* orthorhombic niobium nitride [Cmcm, no. 63]: PBEsol electronic density of states near the Fermi level (within about 0.4 eV) 0.309 states/eV per atom
* monoclinic hexaindium heptasulfide [P2₁/m, no. 11]: r²SCAN a-axis length 9.168 Å, lattice constant b 3.909 Å, unit-cell edge length c 17.38 Å, density 4.979 g/cm^3, average distance from each atom to its closest neighbor 2.606 Å, conventional-cell β 102.0 deg [observed: a = 9.09, b = 3.887 Å (crystal structure determination, on the paper's own axes)]
* monoclinic LaAg₂Zn [C2/c, no. 15]: AM05 electronic density of states near the Fermi level (within about 0.2 eV) 0.492 states/eV per atom
* scheelite-type calcium tungstate, uniaxial strain ∥ [001]: -3%: vdW-DF3-opt1 calculated energy gap 4.0 eV
* monoclinic AgCdGaTe₂Se [Cc, no. 9], +3% biaxial strain in (100), no Poisson relaxation: PBEsol (remark: doubtful: two programs disagree under PBEsol) strain energy 17.11 meV atom⁻¹
* triclinic In₂Ga₂B₄AsP₇ [P1, no. 1], P1 site ordering, fraction of unlike pairs = 17%: PBEsol average volume per atom 17 A^3/atom
* trigonal ordered PbMgS₀.₅Se₁.₅ [P3m1, no. 156], same cell size and shape as Pb₂Cd₂SSe₃: PBEsol calculated energy gap 1.1 eV
* rhombohedral VPt₂Al₄ [R3̄m, no. 166], uniaxial strain ∥ [11̄00]: +3%: PBEsol (remark: not the ground state) electronic density of states near the Fermi level (within about 0.4 eV) 0.503 states/eV per atom, strain energy 9.060 meV atom⁻¹, applied uniaxial stress (σ > 0 for tension) 6.183 GPa
* monoclinic Ge₂H₈NO₂P [P2₁/c, no. 14]: HISS electron band mass 1.47 mₑ
* hexagonal copper(I) bromide [P6₃mc, no. 186], at a pressure of 3 GPa: AM05 calculated Eg (direct) 0.611 eV [observed: CuBr (F-43m) at ambient pressure: band gap 2.94 eV (298 K)]
* Fe6Pt5Ni [Immm], +2% biaxial strain in the (100) plane: PBEsol a-axis length 3.652 Å, lattice constant b 7.566 Å, unit-cell edge length c 11.47 Å, density 14.35 g/cm^3, average distance from each atom to its closest neighbor 2.612 Å, shortest center-to-vertex distance in the Pt coordination polyhedron 2.579 Å
* rhombohedral FePt₃ [R3̄m, no. 166], same cell size and shape as MoPt₃: EAM (force field) elastic stiffness coefficient c44 32.82 GPa, Poisson's ratio (Hill) 0.387, speed of sound (longitudinal, polycrystalline) 3.516 km/s, polycrystalline shear wave velocity 1.512 km/s, Debye temperature from elastic constants 205.4 K